First-principles data

## rhombohedral InAlPSb (112̄0) (R3m, no. 160), 6.3 Å slab
DFT (PBE) results
electron affinity χ: 4.8 eV

## monoclinic WMo₃S₈ (Cm, no. 8)
DFT-LDA results
electron effective mass m*: 0.72 m0

## tetragonal AgHf₂Sb₃ (P4̄m2, no. 115)
DFT (PBEsol) results
a: 3.953 Å
cell length c: 8.475 Å

## romarchite (tin(II) oxide), isolated sheet, 3L
optB86b-vdW results
electron affinity χ: 3.9 eV
expt.: SnO (P4/nmm): electron affinity = 3.8 eV (printed film about 4 nm thick, UPS)

## TlSe-type InTlTe₂
optB88-vdW results
remark: doubtful: the cell's symmetry or starting geometry may have kept it from a lower structure
theoretical band-gap energy: 0.0 eV
expt.: band gap = 0.86 eV (indirect)

## rhombohedral ScSbSe₂Te (R3m, no. 160)
PET-OMAD-S+D3(BJ) (machine-learned potential) results
remark: without LO-TO splitting
highest optical phonon frequency at Γ: 260 cm^-1

## monoclinic As₂Se₃ (diarsenic triselenide) (P2₁/c, no. 14), isolated sheet, 1L
PBE+D3(BJ) results
E_vac − E_VBM: 5.2 eV

## trigonal MgSiN₂ (magnesium silicon nitride) (P3m1, no. 156)
DFT (PBEsol) results
theoretical band-gap energy: 1.4 eV
expt.: MgSiN2 (wurtzite-type superstructure, orthorhombic, Pna21): band gap = 5.6 eV (powder, X-ray absorption and emission spectroscopy)

## Sb2SeTe2 (Cm), sheet, 2 layers
DFT-LDA results
remark: doubtful
E_vac − E_VBM: 5.3 eV

## cubic SrB₆ (strontium boride) (Pm3̄m, no. 221), (110) facet, 11.8 Å slab
DFT (PBEsol) results
E_vac − EF: 4.9 eV
expt.: SrB6 (Pm-3m): work function = 2.67 eV (Richardson constant 0.14 A/cm2K2)

## monoclinic HfSiO₄ (hafnium(IV) silicate) (P2₁/c, no. 14), (001) facet, 5.0 Å slab
DFT (PBEsol) results
electron affinity χ: 2.8 eV

## hexagonal CdZn₅ (P6̄m2, no. 187)
r2SCAN meta-GGA results
a: 2.842 Å
cell length c: 13.34 Å

## monoclinic BiSbSTe₂ (Pm, no. 6)
DFT-LDA results
formation energy per atom: -0.2 eV atom⁻¹

## CsKF2 (P4/mmm)
DFT-LDA results
highest Γ-point phonon frequency of the simulation cell: 228.9 cm^-1

## monoclinic Ga₃NPAs (010) (Cm, no. 8), 3.7 Å slab
DFT (PBEsol) results
electron affinity χ: 3.6 eV

## trigonal SrBi₂O₆ (112̄0) (P3̄1m, no. 162), 8.4 Å slab
r2SCAN meta-GGA results
specific surface energy: 1.1 J m-2